DFT results

According to DFT-r2SCAN, C54 titanium disilicide (Fddd, No. 70) has a density of states within about 0.2 eV of the Fermi level of 0.344 states/eV per atom, a Drude plasma energy (mean over directions) of 5.298 eV and a resistivity times mean free path, ρλ (mean over directions) of 12.22 10⁻¹⁶ Ω m². Experiment gives TiSi2 (Fddd) a plasma energy of 4.2 eV (Drude fit to optical constants).

At the DFT-HSE06 level, PtCuAl4 (R-3m) shows a density of states within about 0.2 eV of the Fermi level of 0.290 states/eV per atom.

According to rVV10, MnFeO3 (R3, No. 146) has a density of states within about 0.2 eV of the Fermi level of 0.843 states/eV per atom, a spin polarisation near the Fermi level of -8.97 % and a largest spin moment on one atom of 3.373 μB.

According to SCAN, MgRuGa (Pmmm) has a density of states within about 0.2 eV of the Fermi level of 0.522 states/eV per atom and a mean Fermi velocity of 5.017 10⁵ m/s.

At the DFT (LDA) level, Zr2PdAl3 (R-3m, No. 166) (ε = +3% along [1-100], all other strain components zero) shows a density of states within about 0.2 eV of the Fermi level of 1.012 states/eV per atom.

According to r²SCAN-L, Hf2CP (P63/mmc) has a density of states within about 0.2 eV of the Fermi level of 0.376 states/eV per atom.

According to vdW-DF-cx, HfTe2S (P21/m, No. 11) has a density of states within about 0.2 eV of the Fermi level of 0.219 states/eV per atom.

According to optB88-vdW, Sr2IrRhN2 (Pmmm, No. 47) has a density of states within about 0.2 eV of the Fermi level of 0.355 states/eV per atom.

At the AM05 level, SrLaAgAl (F-43m, No. 216) (lattice fixed to that of SrLaAgSn) shows a density of states within about 0.2 eV of the Fermi level of 0.809 states/eV per atom and a mean Fermi velocity of 3.650 10⁵ m/s.

At the DFT (LDA) level, Ni3Zn2Al (Cmmm, No. 65) shows a density of states within about 0.2 eV of the Fermi level of 0.487 states/eV per atom.

According to optB88-vdW, Ru2Pt (P63/mmc, No. 194) has a density of states within about 0.2 eV of the Fermi level of 1.165 states/eV per atom.

According to r²SCAN-L, Sn3Se4Te2 (P-3m1, No. 164) has a density of states within about 0.2 eV of the Fermi level of 0.159 states/eV per atom.

According to DFT-HSE06, AuPd5As (P4/mmm, No. 123) has a density of states within about 0.2 eV of the Fermi level of 0.356 states/eV per atom.

At the rev-vdW-DF2 level, gallium monotelluride (R-3m, No. 166) shows a density of states within about 0.2 eV of the Fermi level of 0.033 states/eV per atom.

According to LDA (VWN), β-molybdenum diboride (R-3m, No. 166) has a density of states within about 0.2 eV of the Fermi level of 0.314 states/eV per atom.

At the BEEF-vdW level, TaHfSi2P2 (P4mm, No. 99) (lattice fixed to that of TaNbSi2P2) shows a density of states within about 0.2 eV of the Fermi level of 0.205 states/eV per atom.

At the vdW-DF2 level, Lu3GaN (Pm-3m, No. 221) (lattice fixed to that of Sc3GaN) shows a density of states within about 0.2 eV of the Fermi level of 0.322 states/eV per atom.

According to rVV10, Y2VIr3 (R-3m, No. 166) has a density of states within about 0.2 eV of the Fermi level of 0.596 states/eV per atom.

At the DFT-r2SCAN level, WSTe (C2/m, No. 12) shows a density of states within about 0.2 eV of the Fermi level of 0.312 states/eV per atom.

At the DFT-HSE06 level, BaAg4As2 (R-3m, No. 166) shows a density of states within about 0.2 eV of the Fermi level of 0.051 states/eV per atom.

According to rVV10, Pd6GeSi2 (P-62m) has a density of states within about 0.2 eV of the Fermi level of 0.213 states/eV per atom.

At the DFT-r2SCAN level, BaZnGe3 (I4mm, No. 107) shows a density of states within about 0.2 eV of the Fermi level of 0.284 states/eV per atom, a Drude plasma energy (mean over directions) of 5.988 eV, a Drude plasma energy (in the basal plane) of 7.203 eV, a resistivity times mean free path, ρλ (mean over directions) of 15.06 10⁻¹⁶ Ω m² and a resistivity times mean free path, ρλ (in the basal plane) of 10.71 10⁻¹⁶ Ω m².

At the DFT-PBEsol level, V3Cr (P4/mmm, No. 123) shows a density of states within about 0.2 eV of the Fermi level of 1.410 states/eV per atom, a mean Fermi velocity of 3.762 10⁵ m/s, an elastic constant C11 of 322.6 GPa, an elastic constant C12 of 164.8 GPa, an elastic constant C13 of 159.4 GPa and an elastic constant C33 of 321.8 GPa.

At the DFT-PBEsol level, SrGaN (P4/nmm, No. 129) shows a density of states within about 0.2 eV of the Fermi level of 0.173 states/eV per atom.

At the PBEsol+U level, Ba2ZrTaO6 (P4/mmm, No. 123) shows a density of states within about 0.2 eV of the Fermi level of 0.211 states/eV per atom.

According to DFT-r2SCAN, niobium indium carbide (R3m, No. 160) has a density of states within about 0.2 eV of the Fermi level of 0.417 states/eV per atom and a mean Fermi velocity of 4.619 10⁵ m/s.

According to WC, TiTaN (P4/nmm, No. 129) has a density of states within about 0.2 eV of the Fermi level of 0.466 states/eV per atom.

According to DFT-r2SCAN, B20 chromium monogermanide (P213, No. 198) has a density of states within about 0.2 eV of the Fermi level of 0.536 states/eV per atom, a spin polarisation near the Fermi level of -36.69 % and a largest spin moment on one atom of 2.033 μB.

According to LAK, rutile VO2 (P42/mnm) has a density of states within about 0.2 eV of the Fermi level of 0.430 states/eV per atom, a spin polarisation near the Fermi level of 100 % and a largest spin moment on one atom of 1.122 μB.

According to WC, RhPt2Sn (P4/mmm) (-1.2% uniaxial strain along [110]) has a density of states within about 0.2 eV of the Fermi level of 0.643 states/eV per atom and a mean Fermi velocity of 3.016 10⁵ m/s.

At the WC level, cadmium(II) selenide (Fm-3m, No. 225) shows a density of states within about 0.2 eV of the Fermi level of 0.330 states/eV per atom and a mean Fermi velocity of 4.084 10⁵ m/s.

According to DFT-r2SCAN, Ni5ZnSe (P4/mmm, No. 123) (remark: doubtful: the average over energy may be far from the value at the Fermi level itself, and can even change the other way) has a density of states within about 0.2 eV of the Fermi level of 0.455 states/eV per atom.